Simulation summary

In6Se7 (P21/m) was studied in r2SCAN, where its theoretical smallest direct gap equals 0.178 eV. In the lab, it shows a smallest direct gap of 0.81 eV (20 K, microthermoreflectance). monoclinic In2S2Se (Cc, no. 9) ((001) plane strained biaxially by -4.5%) was studied in RPBE, where its theoretical band gap equals 0.3 eV. tetragonal PbSrSn2O6 (I-42m, no. 121) was studied in HSE06@PBE, where its theoretical smallest direct gap equals 3.141 eV. Cs4ZnCl6 (Im-3m) (-3% uniaxial strain along [001]) was studied in PET-OMat-S (machine-learned potential), where its energy relative to the unstrained cell equals 1.456 meV/atom and its uniaxial stress, positive in tension equals -0.350 GPa. hexagonal Cu3Ge (tricopper germanide) (P-6m2, no. 187) ((0001) plane strained biaxially by -1.5%) was studied in PBEsol (remark: doubtful), where its energy relative to the unstrained cell equals 4.360 meV/atom. Within PBEsol, tetragonal Zn5S2Se2Te (I-4m2, no. 119) (uniaxial strain ε = +2% along [001]) is found to have a lowest optical phonon at the zone centre (negative if imaginary) of 40.44 cm⁻¹. tetragonal Sc8O8STe3 (P4/mmm, no. 123) was studied in MACE-MPA-0 (machine-learned potential), where its lowest optical phonon at the zone centre (negative if imaginary) equals -86.20 cm⁻¹. InGaAl2P4 (Amm2) was studied in PBE+D3, where its theoretical smallest direct gap equals 1.391 eV.